## breithauptite (nickel monoantimonide) (P6₃/mmc, #194)
DFT-PBE results
volume: 17.5 Å³ per atom
experimental value: volume 17.28 Å³/atom (diffraction)

## B2 ruthenium monoaluminide
DFT-PBE results
remark: without LO-TO splitting
highest zone-center phonon frequency: 308 cm⁻¹

## GeSi₇C₇Sn (P3m1, #156)
DFT-PBEsol results
lattice constant a: 3.185 Å
lattice constant c: 21.77 Å
density: 4.098 g/cm³
mean distance to the nearest neighbour: 1.929 Å
shortest distance from C to its first shell of neighbours: 1.836 Å
longest distance from C to its first shell of neighbours: 2.060 Å

## ordered Hf₀.₅Zr₀.₅Ge₀.₅Si₀.₅O₄ (P1̄, #2)
DFT-r2SCAN results
volume: 10.6 Å³ per atom

## FeCoPt2 (Fm-3m)
DFT-r2SCAN results
remark: not the ground state
density of states within about 0.2 eV of the Fermi level: 0.665 states/eV per atom
mean Fermi velocity: 4.386 10⁵ m/s
spin polarisation near the Fermi level: -63.95 %
largest spin moment on one atom: 3.279 μB

## Mn₂FeNi (P4/mmm, #123), -1.5% uniaxial deformation along [110]
DFT-PBE results
volume: 11.7 Å³ per atom

## HfTi2N3 (C2/m)
PBE+SOC results
density of states within about 0.4 eV of the Fermi level: 0.385 states/eV per atom
energy relative to the P2/m order: -1.216 meV/atom

## monoclinic hafnium(IV) oxide, -1.5% (100) biaxial strain
DFT-PBE results
remark: doubtful
hole mass (harmonic mean over directions): 2.419 m_e

## In2GaAlO6 (P-6m2)
DFT-PBEsol results
static dielectric constant: 11.4

## TmNiBi (F4̄3m, #216)
WC results
remark: doubtful: the run may have ended in a false, metastable or unconverged electronic or spin state
net magnetic moment: 0.56 μB per atom

## BiSb₅Te₉, nanosheet, +1% in-plane uniaxial strain perpendicular to the shortest lattice vector
PET-OMat-S+D3(BJ) (machine-learned potential) results
energy relative to the unstrained cell: 0.489 meV/atom
uniaxial stress, positive in tension: 0.477 N/m

## LaAgPbSb (P4/nmm, #129), +3% (110) biaxial strain
PET-OMAD-S (machine-learned potential) results
energy relative to the unstrained cell: 13.58 meV/atom
mean in-plane stress, positive in tension: 2.675 GPa

## Cd3Sb2 (Pn-3m)
PET-OMat-S (machine-learned potential) results
volume: 32.3 Å³ per atom

## Pt₂GaBi (Pmmn, #59)
PET-OMat-S (machine-learned potential) results
volume: 20.4 Å³ per atom

## vanadium(IV) telluride (VTe₂), nanosheet, +1.5% in-plane uniaxial strain perpendicular to the shortest lattice vector
DFT (LDA) results
work function: 4.94 eV

## strontium titanium trioxide (SrTiO₃) (Amm2, #38)
DFT-PBE results
lattice constant a: 3.930 Å
lattice constant b: 5.592 Å
lattice constant c: 5.612 Å
density: 4.941 g/cm³
mean distance to the nearest neighbour: 2.062 Å
shortest distance from Sr to its first shell of neighbours: 2.684 Å
experimental value: SrTiO3 (Pm-3m): density 5.122 g/cm³ (293 K)